Crystal & Symmetry & Case & Theory & Remark & Result & observed \\
\hline
BaCuP & #187 & - & PET-OMAD-S (machine-learned potential) & - & C$_{44}$ 28.12 GPa; Hill-averaged Poisson ratio 0.262; aggregate compressional wave velocity V$_{P}$ 4.275 km s⁻¹; polycrystalline transverse sound velocity 2.429 km s⁻¹; Debye temperature Θ$_{D}$ from the average sound velocity 284.9 K & - \\
AuPt$_{2}$Sc$_{3}$ & #123 & - & PET-OMat-S (machine-learned potential) & - & lowest optical phonon frequency at Γ (imaginary shown as negative) 49.26 cm⁻¹ & - \\
Zr3MnO & Pm-3m & - & SCAN+rVV10 & - & enthalpy of formation -1.21 eV/atom & - \\
ZrGeO4 & I41/amd & - & DFT-PBEsol & - & V/N 11.7 Å^3/atom & ZrGeO4 (I41/a): volume 10.41 Å³/atom (diffraction) \\
MgNb$_{2}$Ni$_{3}$ & #123 & - & DFT-PBEsol & - & C$_{33}$ 222.8 GPa; C$_{44}$ 100.3 GPa; Hill-averaged Poisson ratio 0.329; aggregate compressional wave velocity V$_{P}$ 5.517 km s⁻¹; polycrystalline transverse sound velocity 2.787 km s⁻¹; Debye temperature Θ$_{D}$ from the average sound velocity 388.7 K & - \\
BaCa$_{5}$Mg$_{3}$Sr$_{3}$ & #35 & - & SG4 & - & density of states within about 0.4 eV of the Fermi energy 1.119 states/eV per atom; E$_{mix}$ (ref. Ba$_{2}$SrMg and Ca$_{2}$SrMg, both P4/mmm) 4.472 meV atom⁻¹ & - \\
MoSi$_{2}$Ti & #31 & - & DFT-PBEsol & without LO-TO splitting & top zone-centre optical mode 427 cm⁻¹ & - \\
TiPdCuGa & F-43m & - & RPA@PBEsol & doubtful: it includes the strain energy of another functional's geometry & enthalpy of formation -0.52 eV/atom & - \\
Mo$_{2}$ReSSe$_{5}$ & #8 & -1.6% biaxial strain in the (001) plane & rVV10 & - & V/N 20.2 Å^3/atom & - \\
Cd3TeS2 & C2 & - & Stillinger-Weber (force field) & doubtful & V/N 26.6 Å^3/atom & - \\
NW$_{2}$ & #194 & -0.8% biaxial strain in the (0001) plane & DFT-r2SCAN & - & density of states within about 0.2 eV of the Fermi energy 0.537 states/eV per atom; E$_{strain}$ 3.675 meV atom⁻¹; average in-plane stress (tensile positive) -6.274 GPa & - \\
Hf$_{2}$O$_{8}$SiSn & #71 & - & DFT (LDA) & - & calculated smallest valence-to-conduction band gap at the same k-point 2.096 eV & - \\
GaIn$_{3}$Pd$_{6}$Tl$_{2}$ & #65 & - & DFT-HSE06 & - & bulk modulus K 113 GPa & - \\
C$_{2}$MoTa$_{2}$V & #6 & - & DFT-PBEsol & - & bulk modulus K 262 GPa & - \\
CuGa$_{2}$Ta & #123 & - & DFT-PBEsol & - & bulk modulus K 161 GPa & - \\
GaGe$_{2}$SrZn & #119 & - & DFT-r2SCAN & - & density of states within about 0.2 eV of the Fermi energy 0.251 states/eV per atom; VRH shear modulus G 18.83 GPa; Hill-averaged Young's modulus 51.02 GPa; C$_{11}$ 71.57 GPa; C$_{12}$ 61.70 GPa; C$_{13}$ 45.07 GPa & - \\
HfSiO4 & P4/nbm & - & PBEsol+U & - & calculated band gap E$_{g}$ 3.83 eV & HfSiO4 (amorphous): band gap 6.0 eV \\
HfZrTa2Si2 & I4mm & - & DFT-HSE06 & - & V/N 17.9 Å^3/atom & - \\
Ir$_{3}$SrTi$_{2}$ & #123 & - & LAK & - & density of states within about 0.2 eV of the Fermi energy 0.551 states/eV per atom & - \\
InO$_{4}$V & #63 & -1.5% biaxial strain in the (100) plane & DFT-r2SCAN & - & V/N 13.3 Å^3/atom & unstrained InO4V (Cmcm): volume 13.53 Å³/atom (diffraction) \\
AsBaCdH & #129 & - & DFT-r2SCAN & - & bulk modulus K 40 GPa & - \\
Ag$_{5}$Cr & #65 & - & PET-OMat-S (machine-learned potential) & without LO-TO splitting & top zone-centre optical mode 177 cm⁻¹ & - \\
AuCaO$_{2}$ & #12 & - & DFT-PBEsol & - & conduction-band effective mass 0.35 mₑ & - \\
AlCu$_{2}$La & #166 & - & DFT-HSE06 & - & bulk modulus K 70 GPa & - \\